First-principles data

MACE-MPA-0 (machine-learned potential) run on CsI3 [I4/mmm, No. 139] (remark: doubtful: it relaxed to a cell whose proportions differ from the given one's by over 8%) finished: volume = 49.8 Å³/atom; vs measured: CsI3 (Pnma): volume 47.45 Å³/atom (diffraction)
LDA run on KBr [Pm-3m, No. 221] finished: volume = 28.2 Å³/atom; vs measured: KBr (Fm-3m): volume 35.94 Å³/atom (diffraction)
PET-OMat-S (machine-learned potential) run on TiBiFe2O6 [R3, No. 146], under 6 GPa pressure (remark: not the ground state) finished: volume = 11.7 Å³/atom
PET-OMAD-S (machine-learned potential) run on ordered Zr0.5Ti0.5Se2 [P-4m2, No. 115] finished: volume = 22.0 Å³/atom; vs measured: Zr0.5Ti0.5Se2 (P2/m): volume 23.13 Å³/atom (diffraction)
PBEsol run on InGaO3 [R32, No. 155], biaxial ε_∥ = -1.5%, (10-10) plane finished: volume = 11.0 Å³/atom; vs measured: unstrained InGaO3 (P63/mmc): volume 11.42 Å³/atom (diffraction)
PET-OMat-S (machine-learned potential) run on LaYAl2O6 [I-42m, No. 121] finished: volume = 10.7 Å³/atom
PBEsol run on GeSi2N4 [P21/m, No. 11] finished: volume = 11.1 Å³/atom
PBEsol run on PbSi2C2Sn [P3m1, No. 156] finished: volume = 17.3 Å³/atom
GFN1-xTB (tight binding) run on ordered InSb0.25As0.75 [P-43m, No. 215] finished: volume = 29.7 Å³/atom
MACE-MPA-0 (machine-learned potential) run on SrCaHfIrO6 [I-4, No. 82] finished: volume = 12.9 Å³/atom
MACE-MPA-0 (machine-learned potential) run on tetragonal zircon BiVO4, biaxial ε_∥ = +2.4%, (001) plane finished: volume = 15.3 Å³/atom; vs measured: unstrained BiVO4 (I41/amd): volume 14.63 Å³/atom (diffraction)
PBEsol run on TiSO5 [Pnma, No. 62], under 4.5 GPa pressure finished: volume = 13.2 Å³/atom; vs measured: TiSO5 (Pnma) at ambient pressure: volume 12.95 Å³/atom (298 K, diffraction)